Calculated properties

ordered K0.5Rb1.5NiO2 (space group Amm2) (ε_biax = +2.4% in the (001) plane) was studied in GGA-PBE, where its volume equals 24 Å³/atom.
C15 TiCo2 (space group Fd-3m) was studied in GGA-PBE (remark: doubtful: the average over energy may be far from the value at the Fermi level itself, and can even change the other way), where its density of states within about 0.2 eV of the Fermi level equals 1.386 states/eV per atom and its spin polarisation near the Fermi level equals -26.92 %.
Within PBE+D3, BiSb3S6 (space group R3m) is found to have a formation energy of -0.3 eV/atom.
ordered Si0.5Ge0.3Sn0.2 (space group R3m) (-1.2% axial strain in the [0001] direction) was studied in r²SCAN, where its density of states within about 0.2 eV of the Fermi level equals 0.021 states/eV per atom, its energy relative to the unstrained cell equals 1.712 meV/atom and its uniaxial stress, positive in tension equals -1.838 GPa.
LiPb2ReO6 (space group Fm-3m) was studied in rSCAN, where its volume equals 12 Å³/atom.
Within MACE-MPA-0 (machine-learned potential), ordered In0.5Ga0.5P (space group P3m1) is found to have a volume of 24 Å³/atom.
A free-standing 2D crystal of PtO2 was studied in r²SCAN, where its lattice constant a equals 3.124 Å, its mean distance to the nearest neighbour equals 2.036 Å and its height between the outermost atoms equals 1.891 Å.
Within GGA-PBEsol, RuTl3F6 (space group Fm-3m) (remark: doubtful: it includes the strain energy of another functional's geometry) is found to have a formation energy of -1.6 eV/atom.
Cr2PI (space group Pmn2_1) (+2% axial strain in the [001] direction) was studied in LDA, where its density of states within about 0.2 eV of the Fermi level equals 0.664 states/eV per atom and its largest spin moment on one atom equals 3.419 μB.
ordered Sn0.5Si0.125Ge0.375 (space group P3m1) (ε_biax = +3% in the (0001) plane) was studied in GGA-PBEsol, where its lattice constant a equals 4.414 Å, its lattice constant c equals 13.93 Å, its density equals 5.091 g/cm³, its mean distance to the nearest neighbour equals 2.593 Å, its shortest distance from Ge to its first shell of neighbours equals 2.466 Å and its longest distance from Ge to its first shell of neighbours equals 2.681 Å.
Within WC, ZrGeSi (space group C2/c) (on the lattice of TiGeSi) is found to have a density of states within about 0.2 eV of the Fermi level of 0.296 states/eV per atom.
Within r2SCAN+D3(BJ), CaRb2H2Cl2 (space group P4/mmm) (lattice parameters set to K2CaH2Cl2 values) is found to have a mean electron effective mass of 0.88 m_e.
Within GGA-PBEsol, hexagonal diamond Si (space group P63/mmc) (+2.4% uniaxial strain along [1-100]) is found to have a lowest optical phonon at the zone centre (negative if imaginary) of 92.42 cm⁻¹.
Within GGA-PBE, Ga2AlAs2Sb (space group Cm) (-1.5% uniaxial strain along [001]) is found to have a lattice constant a of 13.84 Å, a lattice constant b of 4.194 Å, a lattice constant c of 5.799 Å, a density of 4.758 g/cm³, a mean distance to the nearest neighbour of 2.511 Å and a shortest distance from Ga to its first shell of neighbours of 2.492 Å.
Within GGA-PBEsol, Ga3PAsSb (space group P3m1) is found to have a bulk modulus of 65 GPa.
Within GW (G0W0 from PBE), ordered In0.75Ga0.25Sb0.25P0.75 (space group R3m) (ε_biax = -1% in the (0001) plane) is found to have a calculated smallest direct gap of 0.552 eV.
Within GGA-PBE, MoTiN (space group C2) is found to have a density of states within about 0.4 eV of the Fermi level of 0.645 states/eV per atom and an energy relative to the I-4m2 order of -16.52 meV/atom.
Within PBE0, In2GaAlSb4 (space group P-4m2) (+1% uniaxial strain along [001]) is found to have a calculated smallest direct gap of 1.303 eV.
Within GGA-PBEsol, MnIrB2P2 (space group P1) is found to have a lattice constant a of 3.224 Å, a lattice constant b of 4.155 Å, a lattice constant c of 5.344 Å, a density of 8.083 g/cm³ and a mean distance to the nearest neighbour of 2.009 Å.
Within MACE-MPA-0 (machine-learned potential), Ba2AlTaO6 (space group P4/mmm) is found to have a volume of 13 Å³/atom.
A free-standing 2D crystal of GaFeO2Cl2 was studied in GGA-PBEsol (remark: doubtful), where its ionization energy equals 6.6 eV.
RbHSO4 (space group P2_1/c) was studied in GGA-PBEsol (remark: doubtful), where its hole mass (harmonic mean over directions) equals 5.834 m_e.
Cd6Te5Se (space group P31m) (+2.4% biaxial strain in the (0001) plane) was studied in PBE+D3, where its mean electron effective mass equals 0.05 m_e.
ordered Ba0.5Sr0.5Hf0.5Ti0.5O3 (space group Pmmm) was studied in r²SCAN (remark: doubtful), where its hole mass (harmonic mean over directions) equals 1.297 m_e.
VCrO4-III (uniaxially strained by -1.5% along [001], zero transverse strain) was studied in PW91, where its calculated band gap equals 0.8 eV. When VCrO4 (Cmcm) is measured, the optical gap is 2.62 eV (from a Tauc plot for direct transitions, at room temperature, by optical absorption, on a pressed polycrystalline pellet).
Within MACE-MPA-0 (machine-learned potential), NbTiSr2O6 (space group P4/mmm) (ε_biax = +0.75% in the (001) plane) is found to have a volume of 13 Å³/atom.
NbHfO4 (space group P-4m2) (+0.75% axial strain in the [100] direction) was studied in BLYP, where its calculated band gap equals 0.0 eV.
Within PET-MAD-S 1.6+D3(BJ) (machine-learned potential), ordered In0.75Ga0.25N (space group Pm) is found to have a volume of 14 Å³/atom.
Within GGA-PBE, NiFe3P4 (space group Cm) is found to have a density of 6.431 g/cm³, a mean distance to the nearest neighbour of 2.279 Å, a lattice constant a of 6.165 Å, a lattice constant b of 6.309 Å, a lattice constant c of 4.649 Å and a β of the conventional cell of 90.58 °.
cubic TiBaO3 (space group Pm-3m) was studied in LDA, where its calculated smallest direct gap equals 1.866 eV. Measurements on TiBaO3 (Pm-3m) find a band gap of 3.41 eV (thermal gap from high-temperature equilibrium conductivity (above 600 C), conductivity minimum vs PO2).
NiFe5 (space group P-6m2) (lattice parameters set to Ru5Ni values) was studied in GGA-PBE, where its net magnetic moment equals 2.4 μB/atom.
Al2MgSiO6 (space group P-6m2) was studied in MACE-MPA-0+D3(BJ) (machine-learned potential), where its lowest optical phonon at the zone centre (negative if imaginary) equals -123.9 cm⁻¹.